formula & space group & system & theory & volume per atom [Å³/atom] & lab value \\
\hline
beta-Ga2O3 & C2/m & biaxially strained by +3% in the (010) plane & r²SCAN & 11 & unstrained Ga2O3 (C2/m): volume 10.44 Å³/atom (273 K, diffraction) \\
La2Rh & P-3m1 & - & vdW-DF & 35 & - \\
BaCuO2 & Cmcm & - & r²SCAN & 16 & - \\
Sn2AsTe & R-3m & - & optB86b-vdW & 28 & - \\
Pb2CdS2Se & P1 & - & MS1 & 27 & - \\
Na8Se3O & Pm-3m & - & PET-OMAD-S (machine-learned potential) & 23 & - \\
TaIr5 & P2/m & - & GGA-PBEsol & 14 & - \\
NaLiCdO2 & P3m1 & +1.5% biaxial strain in the (11-20) plane & r²SCAN & 13 & - \\
RbKAs2F8 & C2 & - & r²SCAN & 18 & - \\
Nb4Cr & R-3m & - & GGA-PBEsol & 16 & - \\
Ba2Pt2SnSbGe4 & Amm2 & - & PET-OMat-S (machine-learned potential) & 24 & - \\
CuF3 & C2/m & biaxially strained by -0.8% in the (001) plane & r²SCAN+rVV10 & 12 & - \\
Mg3ZnSe4 & Amm2 & - & vdW-DF2 & 27 & - \\
Ge2Si & P-3m1 & - & GGA-PBEsol & 22 & - \\
NbMo2 & Cmcm & at 2 gigapascals & HSE & 16 & - \\
Sr4Te3 & R-3m & uniaxial strain ε = -2% along [11-20] & r²SCAN & 41 & - \\